Calculated properties

GLLB-SC gives BaPd2S4 (space group P2_1/m, monoclinic) (-1.6% biaxial strain in the (001) plane) a calculated minimum vertical band gap of 1.568 eV.

vdW-DF predicts that KAgPtF6 (space group P312, trigonal) (+2% biaxial strain in the (0001) plane) has a calculated minimum vertical band gap of 2.212 eV.

BLYP gives magnesium monoxide (MgO) (space group I4/m, tetragonal) a calculated minimum vertical band gap of 3.277 eV. In experiments on MgO (NaCl type, Fm-3m), the band gap is 8.0 eV.

rVV10 predicts that C10H12N2O8S2 (space group P-1, triclinic) has a calculated minimum vertical band gap of 3.334 eV.

WC predicts that K3TeO3F3 (space group R3, rhombohedral) has a calculated minimum vertical band gap of 2.968 eV.

HSE06 gives ScGaNb2O8 (space group P-1) (+4.5% biaxial strain in the (010) plane) a calculated minimum vertical band gap of 4.341 eV.

r²SCAN predicts that Cs2KRbSe6 (space group Cm) (on the lattice of Cs2KRbTe6) has a calculated minimum vertical band gap of 1.229 eV.

evGW@r2SCAN gives elemental nitrogen (N) (space group R-3c, rhombohedral) a calculated minimum vertical band gap of 15.15 eV. Experiment gives N2 (Pa-3) an optical gap of 8.5 eV (film, 6 K, VUV absorption).

HSE06+D3(BJ) gives C18H10S4 (space group P-1, triclinic) a calculated minimum vertical band gap of 1.540 eV and a direction-averaged hole mass mh (harmonic mean) of 1.461 mₑ.

HSE06 gives thallous telluride (Tl2Te) (space group P-3m1, trigonal) (+1.5% biaxial strain in the (0001) plane) a calculated minimum vertical band gap of 1.036 eV, an E_strained − E_unstrained of 1.766 meV/atom and an average in-plane stress (tensile positive) of 0.396 GPa.

HSE06@PBE gives Li7NbO6 (space group R3, rhombohedral) (-1% biaxial strain in the (11-20) plane) a calculated minimum vertical band gap of 6.092 eV.

SCAN gives 2H-MoTe2 (space group P63/mmc) (+1.5% biaxial strain in the (11-20) plane) a calculated minimum vertical band gap of 1.065 eV. Measurements on unstrained MoTe2 (P63/mmc) find a smallest direct gap of 1.06 eV (spectroscopic ellipsometry).

HSE06 predicts that HgPbS (space group P3m1, trigonal) (on the lattice of HgGeS) has a calculated minimum vertical band gap of 0.848 eV and a median energy of optical transitions of 2.534 eV.

evGW@r2SCAN gives Pb3Zn2S2Te3 (space group Cm, monoclinic) a calculated minimum vertical band gap of 1.227 eV.

SG4 predicts that ScSeCl7 (space group P1, triclinic) (on the lattice of AlSeCl7) has a calculated minimum vertical band gap of 2.974 eV.

PBEsol predicts that β-NaFeO2-type zinc germanium dinitride (+2.25% uniaxial strain along [100], other dimensions held) has a calculated minimum vertical band gap of 1.676 eV. As measured, ZnGeN2 (Pna21) has a band gap of 3.4 eV (vapor-liquid-solid grown, photoluminescence).

r2SCAN-L predicts that C8H6N2O2Te4 (space group P-1, triclinic) (+3% biaxial strain in the (010) plane) (remark: doubtful: the gap is so narrow that the bands may be crossed or inverted) has a calculated minimum vertical band gap of 0.268 eV.

M05 gives Cd5MgSTe5 (space group Pmm2, orthorhombic) a calculated minimum vertical band gap of 2.646 eV and a median energy of optical transitions of 6.355 eV.

r2SCAN+D4 predicts that C16H8F6O6S2 (space group P-1, triclinic) (at 1.5 GPa) has a calculated minimum vertical band gap of 1.881 eV.

SCC-DFTB (tight binding) gives open-framework elemental silicon (Si24) (+1.12% shear strain between [010] and [100]) a calculated minimum vertical band gap of 1.538 eV. As measured, unstrained Si (Cmcm) has a smallest direct gap of 1.39 eV (powder, optical absorption edge).

HSE06 predicts that GaSbSe (space group Cm, monoclinic) has a calculated minimum vertical band gap of 2.053 eV.

M06-HF gives C6H6N2O4S (space group Cc, monoclinic) a calculated minimum vertical band gap of 9.534 eV.

AM05 gives Ba4ZnO5 (space group I4) a calculated minimum vertical band gap of 2.446 eV.

rVV10 gives C13H16Ru (space group P-1) (at 4 GPa) a calculated minimum vertical band gap of 3.013 eV.